Calculated properties

With PET-MAD-S 1.6 (machine-learned potential), we obtain for PbSb2Te4 (No. 119) (P = 3 GPa) a volume per atom of 32.6 A^3/atom.
Calculations on Ag2ZrWS6 (No. 146) with DFT (PBE) yield a theoretical density of 5.437 g/cc, an avg. NN distance r_NN of 2.391 Å, an a-axis length of 6.465 Å, a c-axis length of 17.29 Å and a mean distance between the zirconium site and the 6 closest atoms of 2.604 Å.
Calculations on PtZn3Se3Te (No. 123) with PET-OMat-S (machine-learned potential) yield an isotropic shear modulus μ (Hill approximation) of 32.02 GPa, an E_Hill of 84.09 GPa, an elastic stiffness coefficient c11 of 132.6 GPa, an elastic stiffness coefficient c12 of 47.40 GPa, an elastic stiffness coefficient c13 of 40.58 GPa and an elastic stiffness coefficient c33 of 152.7 GPa.
Calculations on C-type lanthanum(III) oxide with DFT (PBE) yield a theoretical density of 5.828 g/cc, an avg. NN distance r_NN of 2.428 Å, an a-axis length of 11.41 Å and a mean distance between the lanthanum site and the 6 closest atoms of 2.454 Å. Measurements on it find a density of 5.898 g/cm³ (cubic) and a = 11.36 Å (cubic).
Calculations on CsCl-type CaTl (+3.38% shear, axes [001] and [110]) with DFT (r2SCAN) yield a softest optical mode frequency at q = 0 (negative if unstable) of 121.5 cm⁻¹.
With r²SCAN+D3(BJ), we obtain for InTe (indium monotelluride) (No. 160) a theoretical smallest valence-to-conduction band gap at the same k-point of 0.768 eV. When InTe (I4/mcm) is measured, the band gap is 0.22 eV (polycrystal, optical absorption).
Calculations on Na5LiSe6 (No. 189) (P = 4.5 GPa) with DFT (LDA) yield a density of states within about 0.4 eV of the Fermi energy of 0.355 states/eV per atom.
With PBE+D3(BJ), we obtain for Rb5PI2 (No. 123) (P = 1 GPa) an a-axis length of 5.818 Å, a c-axis length of 11.62 Å, a theoretical density of 3.006 g/cc, an avg. NN distance r_NN of 3.456 Å, a smallest first-neighbour distance of phosphorus of 3.629 Å and a longest P–X distance (X = first-shell neighbor) of 3.629 Å.
With DFT (LDA), we obtain for CoNiGeSi (No. 6) a formation energy of -0.51 eV per atom.
Calculations on Zr2NbGe6 (C222) with PET-OMat-S (machine-learned potential) yield a softest optical mode frequency at q = 0 (negative if unstable) of 83.58 cm⁻¹.
With DFT (LDA), we obtain for InGaO3 (No. 161) a formation energy of -1.95 eV per atom.
Calculations on AlCo (No. 221) (at the lattice parameters of TiCo) with DFT (r2SCAN) yield a Debye temperature from elastic constants of 444.2 K. In experiments on unstrained AlCo (Pm-3m), the Debye temperature is 630 K (calorimetric, adiabatic low-temperature calorimetry).